Calculations on defect chalcopyrite Ga$_2$HgS$_4$ with a calculation of effective masses (r2SCAN on HSE06's structure, without spin-orbit coupling) yield a ⟨m$_h$*⟩ (r²SCAN) of 1.30 m_e, a conduction-band density of states effective mass of 0.22 m_e, a minimum directional electron effective mass of 0.20 m_e, an effective electron mass m$_n$* in the direction of largest mass of 0.28 m_e, a splitting between the lowest and next conduction bands at the conduction band minimum of 1.98 eV and a hole DOS mass of 4.47 m_e.
Calculations on TiCs$_2$O$_2$F$_2$ [Cm, #8] with r2SCAN+rVV10 yield a magnetic moment of 0.0 Bohr magnetons per atom.
Calculations on LiAuF4 [C2/c] with r2SCAN meta-GGA yield a mean atomic volume of 13 Å³/atom. As measured, it has a volume of 12.22 Å³/atom (diffraction).
With r2SCAN meta-GGA, we obtain for NiLuCa [Pmmn, #59] a solar-weighted absorptance of a planar surface of 37 %, a plasmonic quality factor −ε$_1$/ε$_2$ at 633 nm of 0.69, a reflectivity at 633 nm of 63 %, a visible light transmittance of a film 10 nm thick of 39 %, an absolute reflectance anisotropy between polarizations at 633 nm of 4 points and an average interband ε$_2$ from 800 to 2500 nm of 30.1.
Calculations on tetragonal BiOBr [P4/nmm] with r2SCAN+D4 yield a lowest optical phonon frequency at Γ of 58 cm-1, a maximum zone-center phonon frequency with LO-TO splitting of 525 cm-1 and a smallest principal static dielectric constant of 8.44.
With r2SCAN+rVV10, we obtain for IO2F [P212121] a mean atomic volume of 14 Å³/atom.
Calculations on TlLi$_3$F$_6$ [P$\bar{3}$c1, #165] with r2SCAN meta-GGA yield a total (electronic + ionic) dielectric constant of 8.
Calculations on Li6Cu8Zn15 [R-3m] with r2SCAN meta-GGA yield a red-green coordinate a* minus yellow-blue coordinate b* of -17.
Calculations on YCsTe$_2$ [R$\bar{3}$m, #166] with perturbation theory for the dielectric response (r2SCAN) yield an ε$_∞$ (polaron model input) of 5.83.
With r2SCAN+rVV10, we obtain for IrY$_3$Br$_3$ [P2$_1$/m, #11] a maximum-to-median ratio of the three principal plasma frequencies of 1.9.
With r2SCAN meta-GGA, we obtain for Be$_2$MgP$_2$ [P$\bar{3}$m1, #164] an electron effective mass of 0.33 m_e.
With r2SCAN meta-GGA, we obtain for OsAgO$_2$Cl$_2$ [Amm2, #38] a calculated bandgap of 0.0 eV.